Compound  Symmetry  Case  Functional  Remark  Result  experimental value
Hf2ZrVN4  No. 47  at a pressure of 6 GPa  r2SCAN meta-GGA  -  net magnetic moment 0.27 μB per atom  -
AlAsSiS  P3m1  +1% biaxial strain in the (0001) plane, other dimensions held  rMGGAC  -  mean electron effective mass 0.63 electron masses  -
GaAl3B2N6  No. 156  at a pressure of 2.5 GPa  r2SCAN meta-GGA  -  volume 9.0 Å³ per atom  -
SnGeSeTe  R3m  +3% uniaxial strain along [0001], other dimensions held  r2SCAN+rVV10  -  mean distance to the nearest neighbour 2.833 Å; shortest distance from Te to its first shell of neighbours 2.830 Å; longest distance from Te to its first shell of neighbours 3.409 Å  -
Nb4Ni3  No. 191  -  HSE06 hybrid DFT  -  calculated band gap 0.00 eV  -
NiAs-type magnesium telluride  -  uniaxial strain ∥ [1-100]: +1%, transverse dimensions constant  SCAN0  -  calculated band gap 2.43 eV  unstrained MgTe (phase not stated): band gap 3.5 eV (approximate)
HRhS2  Pmn21  +0.8% biaxial strain in the (010) plane  rev-vdW-DF2  -  volume 16.0 Å³ per atom  -
hexagonal potassium bismuthide  No. 194  at a pressure of 4 GPa  HSE06@PBE  -  calculated band gap 0.95 eV  -
lanthanum scandate (LaScO3)  No. 74  -  MACE-MPA-0 (machine-learned potential)  -  bulk modulus 149 GPa  -
CdNi2  No. 62  -  BEEF-vdW  -  calculated band gap 0.00 eV  -
indium tantalate (InTaO4)  No. 63  -2.4% (001) biaxial strain, out-of-plane dimension fixed  HSE06 hybrid DFT  -  mean electron effective mass 0.55 electron masses  -
Y3SiC  No. 221  -  TM  -  formation energy -0.57 eV per atom  -
Tl2AgSb  No. 38  -  DFT (PBEsol)  -  volume 27.6 Å³ per atom  -
V3Se4  P-1  +1.5% uniaxial strain along [001], other dimensions held  DFT (PBEsol)  -  net magnetic moment 0.00 μB per atom  -
PtCo3  No. 221  -  DFT (PBEsol)  -  elastic Debye temperature 427.6 K  -
LaScPtNiZn4  No. 38  -  HSE06 hybrid DFT  -  calculated band gap 0.00 eV  -
D022 NbPd3  -  -  r2SCAN meta-GGA  -  density of states within about 0.2 eV of the Fermi level 0.455 states/eV per atom; mean Fermi velocity 4.727 10⁵ m/s  -
Ag3Au3O4  R-3m  +3.6% uniaxial strain along [0001]  r2SCAN meta-GGA  -  mean transverse strain -0.908 %  -
C12H4F4Br2O2  No. 2  -  optPBE-vdW  -  calculated smallest direct gap 1.268 eV  -
PbSnTeSe  No. 25  -0.5% [100] uniaxial strain  PET-OMAD-S (machine-learned potential)  -  energy relative to the unstrained cell 0.077 meV/atom; uniaxial stress, positive in tension -0.164 GPa  -
C6H6IP  No. 11  -1.6% [010] uniaxial strain  HSE06+D3  -  calculated band gap 3.58 eV  -
C13H10N4O5  No. 5  +3% (010) biaxial strain, out-of-plane dimension fixed  HISS  -  mean electron effective mass 3.71 electron masses  -
InGa3S4  No. 160  -  HSE06+D3  -  volume 23.3 Å³ per atom  -
C10H2I2O2S2  No. 14  at a pressure of 1.5 GPa  r2SCAN+D3(BJ)  -  lattice constant a 3.923 Å; lattice constant b 6.598 Å; lattice constant c 20.73 Å; density 2.961 g/cm³; mean distance to the nearest neighbour 1.393 Å; shortest distance from O to its first shell of neighbours 1.227 Å  C10H2I2O2S2 (P21/c): a = 4.168, b = 6.676 Å (single crystal, 93.1 K, single-crystal X-ray diffraction, on the paper's own axes)
Sr2CaGa2P4  No. 1  uniaxial strain ∥ [100]: +1.5%, transverse dimensions constant  r2SCAN meta-GGA  -  mean electron effective mass 0.43 electron masses  -
MgZrRuRh  No. 215  -  HSE06 hybrid DFT  doubtful: it includes the strain energy of another functional's geometry  formation energy -0.74 eV per atom  -
Sc5GeSeS4  No. 12  under biaxial strain of +3.6% in the (010) plane  r2SCAN meta-GGA  -  volume 21.5 Å³ per atom  -
Li2YScSe4  No. 10  -  SevenNet-0 (machine-learned potential)  -  volume 22.2 Å³ per atom  -
Fe2Rh5Pt  No. 139  under biaxial strain of +1.5% in the (001) plane  PET-OMat-S (machine-learned potential)  -  volume 14.0 Å³ per atom  -
Cs3ClBr2  No. 164  -  r2SCAN-L  -  formation energy -2.08 eV per atom  -
MnFe2Al  No. 216  -  SevenNet-0 (machine-learned potential)  not the ground state  shear modulus (Hill average) 40.64 GPa; Young's modulus (Hill average) 108.7 GPa; elastic constant C11 132.7 GPa; elastic constant C12 100.4 GPa; elastic constant C44 73.93 GPa; Poisson's ratio (Hill average) 0.337  -
Cu2SO3  No. 14  under biaxial strain of +1.6% in the (010) plane  r2SCAN-L  doubtful  hole mass (harmonic mean over directions) 4.542 m_e  -